Simulation summary

Within HSE, PbPd6Bi [P4/mmm] is found to have a calculated band-gap energy of 0.00 eV.

Zn2HgMgTe4 [Amm2] (-2% biaxial strain in the (010) plane) was studied in MN12-SX, where its calculated band-gap energy equals 1.38 eV.

CaC2 (calcium acetylide) [I4/mmm] was studied in PBEsol+D3(BJ), where its calculated band-gap energy equals 0.88 eV.

Within r²SCAN, ZnRu3Hf8 [P4/mmm] is found to have a calculated band-gap energy of 0.00 eV.

Ag5Hf [P4/mmm] was studied in GGA-PBEsol, where its calculated band-gap energy equals 0.00 eV.

Within GW (G0W0@PBEsol), CuAu-ordered InGaP2 [P-4m2] is found to have a calculated band-gap energy of 1.60 eV. Measurements on InGaP2 (alloy, F-43m) find a band gap of 1.9 eV (295 K).

W2Ca2N5 [C2/m] (+4.5% shear strain between [010] and [001]) was studied in TM, where its calculated band-gap energy equals 0.00 eV.

Within DFT-LDA, Rh4Ti4Sb3As [P-43m] is found to have a calculated band-gap energy of 0.72 eV.

CdHg3S4 [P-43m] (+3% biaxial strain in the (110) plane, other dimensions held) was studied in HSE, where its calculated band-gap energy equals 0.63 eV.

Ni2GdP2 [I4/mmm] (+0.8% uniaxial strain along [100]) was studied in EV93, where its calculated band-gap energy equals 0.00 eV.

Ta4Zr2TiHfGe4 [P4mm] (-2% uniaxial strain along [100]) was studied in r²SCAN, where its calculated band-gap energy equals 0.00 eV.

Within GGA-PBEsol, In3Fe2Mn [Cmmm] is found to have a calculated band-gap energy of 0.00 eV.

Within sX-LDA, CdAg2SiSe2Te2 [Fmm2] is found to have a calculated band-gap energy of 0.58 eV.

MoTaV4Zr2Ge4 [I4mm] was studied in HSE, where its calculated band-gap energy equals 0.00 eV.

ilmenite-type zinc metatitanate (R-3 order with 25% unlike pairs) was studied in LAK, where its calculated band-gap energy equals 3.71 eV. Measurements on ZnTiO3 (R-3) find a band gap of 3.06 eV.

Within HSE, CaSiF6 (calcium silicofluoride) [R-3] (+2% uniaxial strain along [0001]) is found to have a calculated band-gap energy of 9.74 eV.